Compound & Symmetry & Theory & Computed bandgap [eV] & observed \\
\hline
zinc-blende YN & - & HSE & 3.1 & YN (Fm-3m): band gap = 1.5 eV \\
tetragonal Na4SrBi2 & I41/amd, #141 & G0W0 with spin-orbit coupling & 0.8 & - \\
hexagonal ordered TaGe0.25Si1.75 & P6222, #180 & r²SCAN & 0.0 & - \\
cubic Lu3Cu3Sb4 & I-43d, #220 & HSE & 0.7 & - \\
trigonal Cs2TiMo3O12 & P321, #150 & DD-r²SCANH with spin-orbit coupling & 6.7 & - \\
tetragonal Mg19Zn8N18 & I4/mmm, #139 & r²SCAN & 1.6 & - \\
trigonal LuSc3Mo4C8 & P3m1, #156 & r²SCAN & 0.0 & - \\
monoclinic Sn5O6 & P21/c, #14 & HSE06+D3 & 1.9 & - \\
tetragonal RhVO4 & P43, #78 & HSE & 1.9 & - \\
monoclinic Al2Ge2O7 & C2/c, #15 & DD-r²SCANH with spin-orbit coupling & 7.7 & - \\
orthorhombic Pd5Cu2Ga & Pbam, #55 & r²SCAN & 0.0 & - \\
tetragonal CuBe2GaSe4 & I-42m, #121 & HSE & 2.8 & - \\
Lu2Sc2Hf3O12 & P-1 & r²SCAN & 4.8 & - \\
monoclinic Li3LuAt6 & C2/m, #12 & HSE & 3.6 & - \\
NbSbO4 & Pna21 & HSE & 3.7 & band gap = 3.1 eV (powder, diffuse reflectance) \\
tetragonal Mn2GaAlSi2 & P4mm, #99 & HSEsol & 1.5 & - \\
tetragonal Y3BiMgSe3 & P4/mmm, #123 & r²SCAN+rVV10 & 0.0 & - \\
cubic LiIn5S8 & F-43m, #216 & HSE & 1.6 & - \\
triclinic CsIn5(TeO3)4Br8 & P1, #1 & an optimally tuned hybrid with spin-orbit coupling & 5.8 & - \\
TlPaO3 & Pm-3m & r²SCANh & 3.9 & - \\
hexagonal Cu3Ta7O19 & P63/m, #176 & r²SCANh & 2.2 & - \\
MgAl2TiN4 & Pmn21 & HSE & 4.8 & - \\
monoclinic CsAsS & C2/m, #12 & HSE06+D3 & 0.6 & - \\
LiAsSe2 & R-3m & HSE & 1.4 & LiAsSe2 (Cc): band gap = 1.11 eV (powder) \\